Ir7Fe (space group Fm-3m, #225), at 20 GPa by AM05 (remark: not the ground state; doubtful) => electronic DOS in a window of about ±0.2 eV centered on the Fermi energy 1.030 states/eV per atom
Y2O (space group P63mc, #186) by optB86b-vdW => electronic DOS in a window of about ±0.2 eV centered on the Fermi energy 0.894 states/eV per atom
GaPdY2 (space group Amm2, #38) by SCAN => electronic DOS in a window of about ±0.2 eV centered on the Fermi energy 0.774 states/eV per atom, mean Fermi speed 3.053 10⁵ m/s
ZnAu2 (space group Cmc21, #36) by LDA (VWN) => electronic DOS in a window of about ±0.2 eV centered on the Fermi energy 0.284 states/eV per atom
VHfP (space group P-62m, #189) by HISS => electronic DOS in a window of about ±0.2 eV centered on the Fermi energy 0.178 states/eV per atom, spin polarization around the Fermi energy -54.97 %, maximum site-projected spin moment 1.709 μ_B
TlAg2 (space group Cm, #8) by WC => electronic DOS in a window of about ±0.2 eV centered on the Fermi energy 0.390 states/eV per atom
Zr3LuN4 (space group Pm-3m, #221) by DFT-HSE06 => electronic DOS in a window of about ±0.2 eV centered on the Fermi energy 0.203 states/eV per atom
NbNiAg (space group P63/mmc) by DFT-PBEsol => electronic DOS in a window of about ±0.2 eV centered on the Fermi energy 0.848 states/eV per atom
Heusler Co2MnGe, +0.8% [111] uniaxial strain by rev-vdW-DF2+SOC => electronic DOS in a window of about ±0.2 eV centered on the Fermi energy 0.313 states/eV per atom, maximum site-projected spin moment 3.004 μ_B, magnitude of the largest atomic orbital magnetic moment 0.029 μ_B; vs measured: unstrained Co2MnGe (Fm-3m): ordered moment = 3.25 μB (for Mn, XMCD)
ZnFeMn2 (space group P4/mmm, #123) by AM05 => electronic DOS in a window of about ±0.2 eV centered on the Fermi energy 0.824 states/eV per atom, mean Fermi speed 2.495 10⁵ m/s, spin polarization around the Fermi energy 33.24 %, maximum site-projected spin moment 2.215 μ_B
SnAuLa (space group P63/mmc, #194) by DFT-HSE06 => electronic DOS in a window of about ±0.2 eV centered on the Fermi energy 0.372 states/eV per atom
MoGeO2 (space group C2/m, #12), (010) plane strained biaxially by -1% by DFT (LDA) (remark: doubtful) => electronic DOS in a window of about ±0.2 eV centered on the Fermi energy 0.337 states/eV per atom, strain energy per atom 2.061 meV/atom